First-principles data

When Sn4Si4C5Ge3 (P3m1) (+1.2% biaxial strain in the (0001) plane) is calculated with r2SCAN+rVV10, the average DOS within approximately ±0.4 eV of the Fermi level is 0.138 states/eV per atom.

We ran GLLB-SC on Al$_3$As$_2$PO$_{12}$ (C2, monoclinic) (uniaxially strained by +1.6% along [001]) and found that its computed band gap is 7.24 eV.

When Sc2BiCoO6 (Cc) is calculated with DFT-r2SCAN, the largest single-site spin moment (m$_{max}$) is 2.940 μ_B.

When NbSiC2 (P63mc) is calculated with optB88-vdW (remark: doubtful: it includes the strain energy of another functional's geometry), the E$_{form}$ is 0.07 eV atom⁻¹.

We ran PET-OMAD-S (machine-learned potential) on niobium phosphide (I4$_1$md, tetragonal) (uniaxially strained by -1% along [110]) and found that its energy difference ΔE with respect to the unstrained lattice is 1.699 meV per atom and its uniaxial stress (+ tensile, − compressive) is -3.418 GPa.

We ran DFT-PBEsol on Hf2VTiO8 (P-4m2) and found that its total magnetic moment per atom is 0.08 μB/atom.

When InGaSSe (P3m1, trigonal) (under biaxial strain of -3% in the (0001) plane) is calculated with GLLB-SC, the computed band gap is 2.17 eV.

When Cu$_3$Ga$_3$Sn$_2$ (P4mm, tetragonal) is calculated with DFT-r2SCAN, the E$_{form}$ is 0.17 eV atom⁻¹.

We ran DFT-PBE on 2H-silicon carbide (P6$_3$mc, hexagonal) (initial structure: wurtzite) and found that its V/N is 10.5 Å^3/atom. In experiments on it, the volume is 10.34 Å³/atom (diffraction).

We ran DFT-PBE on MoCoNiSi6 (I4mm) (-1.5% biaxial strain in the (001) plane) and found that its average DOS within approximately ±0.2 eV of the Fermi level is 0.318 states/eV per atom, its energy difference ΔE with respect to the unstrained lattice is 3.794 meV per atom and its average in-plane normal stress (+ tensile, − compressive) is -2.784 GPa.

We ran DFT-PBE on GeSi$_8$C (Imm2, orthorhombic) and found that its longest center-to-vertex distance in the C coordination polyhedron is 2.106 Å.

When Ba$_3$ZrHf$_2$O$_9$ (P4/mmm, tetragonal) (uniaxially strained by -3% along [001]) is calculated with DFT (LDA), the avg. transverse strain ε$_T$ is 0.610 %.

We ran DFT-PBEsol on ZnSnBi$_2$ (R3m, rhombohedral) (shear strain of +4.5% between the [11$\bar{2}$0] and [0001] directions) and found that its nearest-neighbor distance averaged over all atoms is 2.772 Å, its distance from zinc to the closest atom in its first coordination shell is 2.674 Å and its longest center-to-vertex distance in the Zn coordination polyhedron is 2.835 Å.

When Ba$_3$ZrTi$_2$O$_9$ (P4mm, tetragonal) (at p = 10 GPa) is calculated with DFT-PBEsol, the dilatation ΔV/V is -5.201 %.

We ran DFT (LDA) on WTi$_2$VO$_8$ (Pm, monoclinic) and found that its average DOS within approximately ±0.4 eV of the Fermi level is 0.386 states/eV per atom, its spin polarisation of the electronic states near the Fermi level is 35.97 % and its largest single-site spin moment (m$_{max}$) is 1.412 μ_B.

We ran vdW-DF-cx on AgLaI$_4$ (Pmc2$_1$, orthorhombic) (at the lattice parameters of NaLaI$_4$) and found that its computed E$_g$^dir is 1.929 eV.